First-principles data

lithium sulphide (Li₂S) (I4/mmm, No. 139), neutral S self-interstitial, S-rich chemical potentials, 48 atoms per supercell, biaxial ε_∥ = -1% in (001) by r2SCAN+D3(BJ) (remark: doubtful: it includes the strain energy of another functional's geometry) → defect formation enthalpy ΔH_f 1.53 eV
TiWSe₄ (P6̄m2, No. 187) by PBE+D3(BJ) → mean atomic volume 20.4 Å3/atom
CdHgSTe (Pmm2, No. 25) by PW91 → calculated electronic gap between occupied and empty levels 0.000 eV
Si7C (P-4m2), B substituting for C, 1 in 4 by DFT-PBE → electronic density of states near the Fermi level (within about 0.4 eV) 0.125 states/eV per atom
NbMoN₂ (P6₃/mmc, No. 194) by DFT-PBE → lattice constant a 2.889 Å, cell length c 11.58 Å
NiSi2 (Fm-3m), (111) surface, 15.6 Å film by PET-MAD-S 1.6 (machine-learned potential) → surface energy 1.25 J/m2
ThGa₂ (P6/mmm, No. 191), (0001) biaxial strain, ε_∥ = -0.75% by DFT-PBEsol (remark: doubtful) → electronic density of states near the Fermi level (within about 0.4 eV) 0.300 states/eV per atom
TiC (I4/mmm) by DFT-PBEsol → lattice constant a 3.037 Å, cell length c 4.295 Å, density 5.021 g/cm^3, mean distance to the closest neighbouring atom 2.147 Å, average distance d_avg from Ti to the 6 nearest atoms 2.147 Å; vs observed: TiC (Fm-3m): density 4.94 g/cm³ (theoretical density)
PdAuSn8 (C222) by DFT-PBE → mean atomic volume 25.5 Å3/atom
Pb6Zn2Se3Te5 (Amm2) by DFT-PBEsol → calculated band gap 0.00 eV
RuAl₂Co (Fm3̄m, No. 225), (1 1 0) face, 8.2 Å slab by DFT-PBEsol → vacuum work function 4.84 eV
CdAs (Pbca, No. 61) by DFT-PBEsol → lattice constant a 5.951 Å, unit cell dimension b 7.797 Å, cell length c 8.003 Å, density 6.703 g/cm^3, mean distance to the closest neighbouring atom 2.541 Å, shortest interatomic contact 2.457 Å; vs observed: a = 5.993, b = 7.819, c = 8.011 Å (powder, X-ray diffraction, on the paper's own axes), density 6.63 g/cm³ (orthorhombic)
GaAlO3 (R-3), (0001) surface, 13.4 Å film by MACE-MPA-0+D3(BJ) (machine-learned potential) → surface energy 1.43 J/m2
palladium selenite (PdSeO₃) (P2₁/m, No. 11), nanosheet, 2L by HSE06@PBE → ionization potential (IP) 6.30 eV
Mg₂LaNi (Cmcm, No. 63), (0 0 1) face, 12.4 Å slab by DFT-PBEsol → electronic density of states near the Fermi level (within about 0.2 eV) 0.548 states/eV per atom
tetragonal Zr₂Fe, neutral Fe self-interstitial, Fe-rich environment, 24 atoms per supercell by DFT-PBE (remark: doubtful: it includes the strain energy of another functional's geometry) → defect formation enthalpy ΔH_f 1.37 eV
perovskite calcium titanium oxide (Pnma, No. 62), (0 0 1) face, 5.3 Å slab by DFT-PBE → conduction band minimum below the vacuum level 3.00 eV
Co₂PdNi (Pmmm, No. 47) by SevenNet-0 (machine-learned potential) → mean atomic volume 12.2 Å3/atom
AuHO₂ (Pmn2₁, No. 31), nanosheet, 1-layer slab by DFT (LDA) (remark: doubtful) → ionization potential (IP) 6.82 eV
In2Ga3Sb5 (Imm2), (100) surface, 4.4 Å film by DFT-PBEsol → surface energy 0.43 J/m2
ScGe2SbTe5 (P3m1), neutral Te vacancy (next to 3 Sb), 36-atom cell, from the pure elements by DFT (LDA) (remark: doubtful) → defect formation enthalpy ΔH_f 1.73 eV
PdCo₂Si₆ (P3̄m1, No. 164) by DFT-PBEsol → mean atomic volume 13.5 Å3/atom
cubic Laves phase ZrV₂, neutral Zr on the vanadium site, 24 atoms per supercell by DFT-PBEsol → electronic density of states near the Fermi level (within about 0.4 eV) 1.597 states/eV per atom
Sn₂S₃Se (Cm, No. 8), nanosheet, 2L by DFT (LDA) (remark: doubtful) → conduction band minimum below the vacuum level 5.76 eV
Al₆P₂As₃Sb (Cm, No. 8), (0 1 0) face, 18.2 Å slab by HSE06@PBE → conduction band minimum below the vacuum level 3.51 eV
calcium zirconium sulfide (CaZrS₃) (Pnma, No. 62) by DFT-PBEsol → lattice constant a 8.170 Å, unit cell dimension b 3.695 Å, cell length c 13.87 Å
Li₂TaNbO₆ (C2, No. 5) by DFT-PBEsol (remark: doubtful: it includes the strain energy of another functional's geometry) → formation energy from the elements -2.63 eV per atom
WRuO4 (Cmmm), (100) surface, 6.8 Å film by DFT-PBEsol → mean distance to the closest neighbouring atom 1.886 Å, vertical distance between the film's topmost and bottommost nuclei 6.659 Å, shortest interatomic contact 1.778 Å
delta3-molybdenum mononitride, Ti at the Mo position (site 1 of 2), 1-in-16 replacement by DFT-PBE (remark: doubtful: it includes the strain energy of another functional's geometry) → energy of substitution -2.25 eV
InGaSe₂ (P6̄m2, No. 187), neutral Se on the Ga site, 32 atoms per supercell by DFT (LDA) → calculated electronic gap between occupied and empty levels 0.043 eV
Be3CdO4 (Pm), In substituting for Cd, 1 in 4 by DFT (LDA) (remark: doubtful: it includes the strain energy of another functional's geometry) → energy of substitution 0.35 eV
TiAl₂ (Cmmm, No. 65) by PET-MAD-S 1.6 (machine-learned potential) → formation energy from the elements -0.47 eV per atom